Within PBEsol, ScSbO3 (R3m, #160) is found to have a lowest optical phonon at the zone centre (negative if imaginary) of 162.2 cm⁻¹, a mean electronic relative permittivity of 4.872, a long-wavelength refractive index (mean over directions) of 2.207 and a birefringence (extraordinary less ordinary index) of -0.132.

Sc2IrPd (Cmmm) was studied in optB88-vdW, where its density of states within about 0.4 eV of the Fermi level equals 0.601 states/eV per atom.

Hf2InN (P6_3/mmc, #194) was studied in PBEsol, where its formation energy equals -1.1 eV per atom.

In3AlP4 (R3m, #160) (under +2.25% shear between [11-20] and [0001]) was studied in PBEsol (remark: doubtful), where its mean electronic relative permittivity equals 10.35 and its long-wavelength refractive index (mean over directions) equals 3.217.

Ga3AlPAs3 (Amm2, #38) ((001) plane strained biaxially by +0.75%) was studied in DD-PBE0, where its calculated band gap equals 1.4 eV.

Within PET-OMAD-S (machine-learned potential), AuAsO4 (C2/c) (remark: doubtful: it relaxed to a cell whose proportions differ from the given one's by over 8%) is found to have a bulk modulus of 26 GPa.

Within PBEsol+DMFT, Ni3InSi2 (P6/mmm, #191) is found to have a calculated band gap of 0.0 eV.

Within r²SCAN, Ca3Sn2PbTe6 (C2/m, #12) ((001) plane strained biaxially by +0.5%) is found to have a calculated band gap of 0.7 eV.

Within PBEsol, RbNaZn2P2 (P-3m1, #164) is found to have a mean electron effective mass of 0.14 electron masses.

Al2Te2ClBr (Cm, #8) was studied in RPA@r2SCAN, where its formation energy equals -1.1 eV per atom.

Y3In (P4/mmm, #123) was studied in MS2, where its calculated band gap equals 0.0 eV.

LuNbN2 (P63/mmc) was studied in PET-MAD-S 1.6 (machine-learned potential), where its elastic constant C44 equals 163.2 GPa, its Poisson's ratio (Hill average) equals 0.199, its longitudinal speed of sound in a polycrystal equals 6.388 km/s, its transverse speed of sound in a polycrystal equals 3.915 km/s and its elastic Debye temperature equals 567.2 K.

Within SevenNet-l3i5 (machine-learned potential), NiPtH6 (R-3, #148) is found to have a shear modulus (Hill average) of 15.51 GPa, a Young's modulus (Hill average) of 42.55 GPa, an elastic constant C11 of 75.70 GPa, an elastic constant C12 of 31.56 GPa, an elastic constant C13 of 54.96 GPa and an elastic constant C33 of 76.69 GPa.

ZrCo2P2 (P-3m1) (+2% uniaxial strain along [11-20]) was studied in LAK, where its calculated band gap equals 0.0 eV.

β-TaNO (P2_1/c, #14) ((001) plane strained biaxially by +1%) was studied in PBEsol (remark: without LO-TO splitting), where its highest zone-center phonon frequency equals 809 cm⁻¹. Experiment gives unstrained TaNO (P21/c) a highest zone-centre phonon of 835 cm⁻¹ (powder, Raman at ambient conditions).

Within r2SCAN+SOC, BaMgAg2 (R-3m, #166) is found to have a volume of 29 Å³ per atom.